First-principles data

Within r2SCAN+U, Li8MnO6 [R-3] is found to have a magnetic moment on the manganese atom of 2.70 Bohr magnetons. K3PoS2 [P-62m] was studied in r2SCAN+rVV10, where its magnetic moment on the polonium atom equals 0.06 Bohr magnetons. K4Np3S8Ti [R-3m] was studied in r2SCAN+rVV10, where its magnetic moment on the neptunium atom equals 3.58 Bohr magnetons and its magnetic moment on the titanium atom equals 1.02 Bohr magnetons. Within r2SCAN+rVV10, BrCl3Pu [Cmcm] is found to have a magnetic moment on the plutonium atom of 3.91 Bohr magnetons and a magnetic moment on the bromine atom of -0.10 Bohr magnetons. Within r2SCAN, CoSbSc4 [C2/c] is found to have a magnetic moment on the cobalt atom of -0.25 Bohr magnetons. CrO8Pt3 [P63mc] was studied in r2SCAN, where its magnetic moment on the platinum atom equals -0.04 Bohr magnetons and its magnetic moment on the chromium atom equals 2.02 Bohr magnetons. Within r2SCAN+U, Bi2FeO8Pd3 [P-1] is found to have a magnetic moment on the iron atom of 3.93 Bohr magnetons. Within r2SCAN, AgBa2Sr6 [Fm-3m] is found to have a magnetic moment on the silver atom of -0.04 Bohr magnetons. Ca2HfO6Rh [P21/c] was studied in r2SCAN, where its magnetic moment on the rhodium atom equals 0.52 Bohr magnetons. Mn4Co8Al3Ge [R-3m] was studied in r2SCAN, where its magnetic moment on the germanium atom equals -0.05 Bohr magnetons. B2CeIr2 [Fddd] was studied in r2SCAN, where its magnetic moment on the cerium atom equals 0.96 Bohr magnetons. Within r2SCAN, UCo4Sn [F-43m] is found to have a magnetic moment on the uranium atom of -2.06 Bohr magnetons, a magnetic moment on the cobalt atom of 1.71 Bohr magnetons and a magnetic moment on the tin atom of 0.09 Bohr magnetons. Within r2SCAN, AuEu2In4Pd [Amm2] is found to have a magnetic moment on the palladium atom of -0.03 Bohr magnetons. Within r2SCAN, Ca3MoN3 [P63/m] is found to have a magnetic moment on the calcium atom of 0.04 Bohr magnetons and a magnetic moment on the molybdenum atom of 0.10 Bohr magnetons. Within r2SCAN+U, I8NpSn2Tl [P2/m] is found to have a magnetic moment on the neptunium atom of 3.87 Bohr magnetons. In the lab, FePt (P4/mmm) shows an ordered moment of 2.8 μB (for Fe). FePt [I41/amd] was studied in r2SCAN, where its magnetic moment on the iron atom equals 3.28 Bohr magnetons and its magnetic moment on the platinum atom equals 0.46 Bohr magnetons. Within r2SCAN+U, Ra4Mn3CmO12 [R-3m] is found to have a Cm magnetic moment of 5.72 Bohr magnetons. Within r2SCAN+U, Na2U(PO4)2 [P-3] is found to have a magnetic moment on the uranium atom of 1.72 Bohr magnetons. AlCa2O6W [P21/c] was studied in r2SCAN+U, where its magnetic moment on the tungsten atom equals 0.43 Bohr magnetons. Within r2SCAN+U, Cs2Ni3VF12 [R-3m] is found to have a magnetic moment on the vanadium atom of 0.81 Bohr magnetons. Within r2SCAN, Fe2Pt6Rh [C2/m] is found to have a magnetic moment on the iron atom of 3.40 Bohr magnetons and a magnetic moment on the rhodium atom of 0.60 Bohr magnetons. In5Sc6Zr [Immm] was studied in r2SCAN, where its magnetic moment on the zirconium atom equals 0.54 Bohr magnetons. Within r2SCAN, Ba4GaSi3 [Pmm2] is found to have a magnetic moment on the gallium atom of 0.05 Bohr magnetons. Ce3N8NpSr4 [R-3m] was studied in r2SCAN, where its magnetic moment on the cerium atom equals 0.07 Bohr magnetons and its magnetic moment on the neptunium atom equals 2.59 Bohr magnetons. Within r2SCAN, Co3Fe3Ga2 [Pmmm] is found to have a magnetic moment on the gallium atom of -0.08 Bohr magnetons. Cu2Pd9Pt [P4/mmm] was studied in r2SCAN, where its magnetic moment on the platinum atom equals 0.27 Bohr magnetons. Within r2SCAN+rVV10, Cs2LaUS4 [P2/m] is found to have a magnetic moment on the lanthanum atom of 0.03 Bohr magnetons and a magnetic moment on the uranium atom of 2.58 Bohr magnetons. Within r2SCAN+U, Sr3Fe2TiO9 [P4/mmm] is found to have a magnetic moment on the iron atom of 3.49 Bohr magnetons. Ir2VZn [P4/mmm] was studied in r2SCAN, where its magnetic moment on the vanadium atom equals 0.61 Bohr magnetons and its magnetic moment on the iridium atom equals -0.03 Bohr magnetons. Eu4OBr6 [P63mc] was studied in r2SCAN+rVV10, where its magnetic moment on the oxygen atom equals -0.08 Bohr magnetons. MnNiO9P2Zn [Pnma] was studied in r2SCAN+U, where its magnetic moment on the nickel atom equals -1.68 Bohr magnetons and its magnetic moment on the manganese atom equals 2.33 Bohr magnetons. Within r2SCAN, MoTaTi2 [F-43m] is found to have a magnetic moment on the tantalum atom of 0.13 Bohr magnetons and a magnetic moment on the molybdenum atom of -0.28 Bohr magnetons.